First-principles data

Q: What does r2SCAN+rVV10 give for BSe in R-3m?
A: The modulus of rigidity (G) is 40 GPa and the Young's modulus E is 95 GPa.

Q: What does r2SCAN give for Zr2AlGe2Sb in Cmcm?
A: The modulus of rigidity (G) is 69 GPa and the Young's modulus E is 171 GPa.

Task: estimate the r2SCAN result for Zr3Rh2CuSn3 in Imm2.
Answer: modulus of rigidity (G) 50 GPa and Young's modulus E 134 GPa

Q: What does r2SCAN give for potassium barium hafnium nitride (KBa<sub>7</sub>Hf<sub>8</sub>N<sub>16</sub>) in Amm2?
A: The modulus of rigidity (G) is 41 GPa and the Young's modulus E is 110 GPa.

Q: What does r2SCAN give for omeiite (OsAs<sub>2</sub>) in Pnnm?
A: The modulus of rigidity (G) is 134 GPa and the Young's modulus E is 322 GPa.

Task: estimate the r2SCAN result for tungsten manganese silicide (W<sub>2</sub>Mn<sub>4</sub>Si<sub>5</sub>) in Ibam.
Answer: modulus of rigidity (G) 99 GPa and Young's modulus E 251 GPa

Q: What does r2SCAN+rVV10 give for RbSeS in P-1?
A: The modulus of rigidity (G) is 6 GPa and the Young's modulus E is 16 GPa.

Q: What does r2SCAN give for zirconium nitride (Zr<sub>3</sub>N<sub>4</sub>) in C2/m?
A: The modulus of rigidity (G) is 115 GPa and the Young's modulus E is 287 GPa.
Measurements on Zr3N4 (Pnma) find a Young's modulus of 171.5 GPa (film, mean of five paired hardness and modulus readings).

Q: What does r2SCAN give for Ti5Ru6Sb3 in R3m?
A: The modulus of rigidity (G) is 76 GPa and the Young's modulus E is 201 GPa.

Task: estimate the r2SCAN result for NbBO<sub>4</sub> in I4<sub>1</sub>/amd.
Answer: modulus of rigidity (G) 158 GPa and Young's modulus E 399 GPa

Task: estimate the r2SCAN+rVV10 result for Ag<sub>2</sub>CdSnSeS<sub>3</sub> in Cm.
Answer: modulus of rigidity (G) 13 GPa and Young's modulus E 36 GPa

Task: estimate the r2SCAN result for zirconium gold carbide (Zr<sub>9</sub>Au<sub>4</sub>C<sub>6</sub>) in R-3m.
Answer: modulus of rigidity (G) 90 GPa and Young's modulus E 228 GPa

Task: estimate the r2SCAN result for cadmium palladium oxide (Cd<sub>2</sub>PdO<sub>4</sub>) in P4<sub>1</sub>22.
Answer: modulus of rigidity (G) 32 GPa and Young's modulus E 90 GPa

Task: estimate the r2SCAN result for RbLiMn2As2 in P4/nmm.
Answer: modulus of rigidity (G) 22 GPa and Young's modulus E 53 GPa

Task: estimate the r2SCAN+rVV10 result for ordered Mg<sub>0.125</sub>Zn<sub>0.875</sub>Se in F-43m.
Answer: modulus of rigidity (G) 27 GPa and Young's modulus E 72 GPa

Q: What does r2SCAN give for titanium nitride (Ti<sub>24</sub>N<sub>31</sub>) in Cmmm?
A: The modulus of rigidity (G) is 88 GPa and the Young's modulus E is 224 GPa.

Task: estimate the r2SCAN+U result for sodium lanthanum cobalt oxide (NaLaCo<sub>2</sub>O<sub>5</sub>) in P2<sub>1</sub>/m.
Answer: modulus of rigidity (G) 64 GPa and Young's modulus E 170 GPa

Q: What does r2SCAN give for titanium tantalum nitride (Ti<sub>2</sub>TaN<sub>3</sub>) in Immm?
A: The modulus of rigidity (G) is 186 GPa and the Young's modulus E is 466 GPa.

Q: What does r2SCAN give for the Zr-Cu-Zn compound ZrCu<sub>4</sub>Zn in F-43m?
A: The modulus of rigidity (G) is 65 GPa and the Young's modulus E is 171 GPa.

Task: estimate the r2SCAN result for CdZnAsCl in Pna2<sub>1</sub>.
Answer: modulus of rigidity (G) 12 GPa and Young's modulus E 31 GPa

Task: estimate the r2SCAN result for BaIr2P2 in C2/c.
Answer: modulus of rigidity (G) 55 GPa and Young's modulus E 146 GPa

Task: estimate the r2SCAN+rVV10 result for InIr<sub>3</sub>Te<sub>2</sub>S<sub>3</sub> in P2<sub>1</sub>2<sub>1</sub>2<sub>1</sub>.
Answer: modulus of rigidity (G) 84 GPa and Young's modulus E 213 GPa

Q: What does r2SCAN give for magnesium zinc tantalum oxide (Mg<sub>2</sub>Zn<sub>2</sub>Ta<sub>2</sub>O<sub>9</sub>) in P-3c1?
A: The modulus of rigidity (G) is 66 GPa and the Young's modulus E is 177 GPa.

Task: estimate the r2SCAN result for Mg7Al22O40 in C2.
Answer: modulus of rigidity (G) 108 GPa and Young's modulus E 272 GPa